First-principles data

* BN (space group No. 42), uniaxial [010] strain of -2%: rev-vdW-DF2 volume per atom 8.8 Å^3/atom; vs measured: unstrained BN (F-43m): volume 5.91 Å³/atom (diffraction)
* MgIn₃ (space group No. 139): SevenNet-l3i5 (machine-learned potential) volume per atom 25.8 Å^3/atom
* ordered W₀.₅Mo₀.₅Ge₀.₅Si₁.₅ (space group No. 99), biaxially strained by -1% in the (001) plane: MACE-MPA-0 (machine-learned potential) volume per atom 13.7 Å^3/atom
* MgCo2Sn2S2 (space group C2/m): PET-OMat-S (machine-learned potential) volume per atom 17.8 Å^3/atom